First-principles data

## MgTiO3 in C2/m
rigid-ion Morse (force field) results
remark: doubtful: it relaxed to a cell whose proportions differ from the given one's by over 8%
shear modulus (Hill average): 54.88 GPa
Young's modulus (Hill average): 138.9 GPa
Poisson's ratio (Hill average): 0.266
longitudinal speed of sound in a polycrystal: 7.055 km/s
transverse speed of sound in a polycrystal: 3.986 km/s
elastic Debye temperature: 583.9 K
experiment: MgTiO3 (R-3): Debye temperature = 687 K (from elastic constants, from the density and sound velocities measured by Liebermann); MgTiO3 (ilmenite structure, R-3): longitudinal speed of sound = 8.38 km/s (polycrystal), transverse speed of sound = 4.49 km/s (polycrystal)

## YHfZrTi in Cm
PET-OMat-S (machine-learned potential) results
shear modulus (Hill average): 38.73 GPa
Young's modulus (Hill average): 98.10 GPa
highest zone-centre vibration of the computed cell: 202.4 cm⁻¹
energy of mixing from YHfZr2 and YHfTi2 in the Pmm2 structure: 3.043 meV/atom

## GeSn3Si2N8 in Pm
PET-OMat-S (machine-learned potential) results
shear modulus (Hill average): 51.97 GPa
Young's modulus (Hill average): 139.2 GPa
Poisson's ratio (Hill average): 0.339
Vickers hardness (empirical estimate): 7.848 GPa
longitudinal speed of sound in a polycrystal: 6.505 km/s
transverse speed of sound in a polycrystal: 3.212 km/s

## Cd2TeS in P-4m2
Stillinger-Weber (force field) results
shear modulus (Hill average): 26.36 GPa
Young's modulus (Hill average): 67.05 GPa
energy of mixing from CdTe and CdS in the F-43m structure: 37.15 meV/atom
Poisson's ratio (Hill average): 0.272
longitudinal speed of sound in a polycrystal: 3.917 km/s
transverse speed of sound in a polycrystal: 2.193 km/s

## Zr8C3N5 in Cm
PET-OMat-S (machine-learned potential) results
shear modulus (Hill average): 147.2 GPa
Young's modulus (Hill average): 363.9 GPa

## Li4CdP2 in R-3m
PET-MAD-S 1.6 (machine-learned potential) results
shear modulus (Hill average): 23.57 GPa
Young's modulus (Hill average): 57.20 GPa
elastic constant C11: 75.20 GPa
elastic constant C12: 8.09 GPa
elastic constant C13: 6.99 GPa
elastic constant C33: 109.0 GPa

## anatase TiO2 in I41/amd
LDA results
shear modulus (Hill average): 50.26 GPa
Young's modulus (Hill average): 138.7 GPa
elastic constant C11: 389.8 GPa
elastic constant C12: 174.4 GPa
elastic constant C13: 159.4 GPa
elastic constant C33: 171.2 GPa
experiment: TiO2 (phase not stated): Young's modulus = 283 GPa (298 K, isotropic average from single-crystal elastic constants); TiO2 (tetragonal): shear modulus = 113 GPa (polycrystal, 293 K)

## MgHg2ZnTe4 in I-4
PBE+D3(BJ) results
shear modulus (Hill average): 12.02 GPa
Young's modulus (Hill average): 32.82 GPa
elastic constant C11: 49.50 GPa
elastic constant C12: 37.06 GPa
elastic constant C13: 35.49 GPa
elastic constant C33: 50.36 GPa

## AgCuAl2 in Imm2
PET-MAD-S 1.6 (machine-learned potential) results
shear modulus (Hill average): 41.10 GPa
Young's modulus (Hill average): 108.2 GPa
Poisson's ratio (Hill average): 0.317
longitudinal speed of sound in a polycrystal: 4.955 km/s
transverse speed of sound in a polycrystal: 2.567 km/s
elastic Debye temperature: 346.9 K

## rock-salt NbC
PET-MAD-S 1.6 (machine-learned potential) results
shear modulus (Hill average): 107.9 GPa
Young's modulus (Hill average): 277.3 GPa
elastic constant C11: 499.9 GPa
elastic constant C12: 72.33 GPa
elastic constant C44: 65.70 GPa
experiment: shear modulus = 198 GPa (room-temperature experiment of Brown et al. 1966), Young's modulus = 580 GPa, C11 = 620 GPa (rock salt, single crystal), C12 = 200 GPa (rock salt, single crystal), C44 = 150 GPa (rock salt, single crystal)

## NiCuAl in I4mm
PET-OMat-S (machine-learned potential) results
shear modulus (Hill average): 39.74 GPa
Young's modulus (Hill average): 109.5 GPa
elastic constant C11: 159.5 GPa
elastic constant C12: 154.5 GPa
elastic constant C13: 132.3 GPa
elastic constant C33: 182.6 GPa

## Al4In2P2As3Sb in Cm
PET-MAD-S 1.6 (machine-learned potential) results
shear modulus (Hill average): 33.84 GPa
Young's modulus (Hill average): 86.10 GPa
highest zone-centre vibration of the computed cell: 412.1 cm⁻¹
energy of mixing from In6P2As3Sb and Al6P2As3Sb in the Cm structure: 12.54 meV/atom
Poisson's ratio (Hill average): 0.272
Vickers hardness (empirical estimate): 5.110 GPa